{"compound": "zinc-blende HgSe", "space_group": "F-43m", "method": "DFT-LDA", "length of lattice vector a [angstrom]": 6.063, "expt.": "a = 6.08 Å (zincblende)"}
{"compound": "Cu3CdTi4O12", "space_group": "Im-3", "method": "BLYP", "length of lattice vector a [angstrom]": 7.527, "expt.": "a = 7.384 Å (ceramic)"}
{"compound": "SrTa2O6", "space_group": "Pnma", "method": "MS2", "length of lattice vector a [angstrom]": 11.021, "unit-cell edge length b [angstrom]": 7.630, "c [angstrom]": 5.618, "expt.": "a = 11.013, b = 7.632, c = 5.621 Å (diffraction, on the paper's own axes)"}
{"compound": "NH6AsO4", "space_group": "I-42d", "method": "optB88-vdW", "length of lattice vector a [angstrom]": 7.637, "c [angstrom]": 7.726, "expt.": "a = 7.72, c = 7.76 Å (H2_2 (KH2PO4 type))"}
{"compound": "L12 Mn3Ir", "space_group": "Pm-3m", "method": "GGA-PBEsol", "length of lattice vector a [angstrom]": 3.620, "expt.": "a = 3.77 Å"}
{"compound": "Hf3Si2", "space_group": "P4/mbm", "method": "GGA-PBE", "length of lattice vector a [angstrom]": 7.036, "c [angstrom]": 3.663, "expt.": "a = 6.988, c = 3.675 Å (X-ray diffraction)"}
{"compound": "PbFeO(BO3)", "space_group": "Pnma", "method": "AM05", "length of lattice vector a [angstrom]": 6.877, "unit-cell edge length b [angstrom]": 5.929, "c [angstrom]": 8.570, "expt.": "a = 7.009, b = 5.941, c = 8.334 Å (X-ray diffraction, on the paper's own axes)"}
{"compound": "CuHg(SeO3)2", "space_group": "P21/c", "method": "GGA-PBEsol", "length of lattice vector a [angstrom]": 7.563, "unit-cell edge length b [angstrom]": 10.557, "c [angstrom]": 7.389, "beta [degrees]": 94.47}
{"compound": "HgSO4", "space_group": "Pmn21", "method": "r2SCANh", "length of lattice vector a [angstrom]": 6.613, "unit-cell edge length b [angstrom]": 4.783, "c [angstrom]": 4.834, "expt.": "a = 6.572, b = 4.778, c = 4.812 Å (diffraction, on the paper's own axes)"}
{"compound": "vulcanite CuTe", "space_group": "Pmmn", "method": "GGA-PBE", "length of lattice vector a [angstrom]": 3.268, "unit-cell edge length b [angstrom]": 4.016, "c [angstrom]": 7.776, "expt.": "a = 3.15 Å (powder X-ray diffraction, on the paper's own axes)"}
{"compound": "Sc5Si3", "space_group": "P63/mcm", "method": "revTPSS", "length of lattice vector a [angstrom]": 7.859, "c [angstrom]": 5.773, "expt.": "a = 7.861, c = 5.812 Å (cell quoted from ICSD entry 23932)"}
{"compound": "perovskite NdScO3", "method": "rev-vdW-DF2", "length of lattice vector a [angstrom]": 5.803, "unit-cell edge length b [angstrom]": 8.013, "c [angstrom]": 5.576, "expt.": "a = 5.777, b = 8.005, c = 5.577 Å (diffraction, on the paper's own axes)"}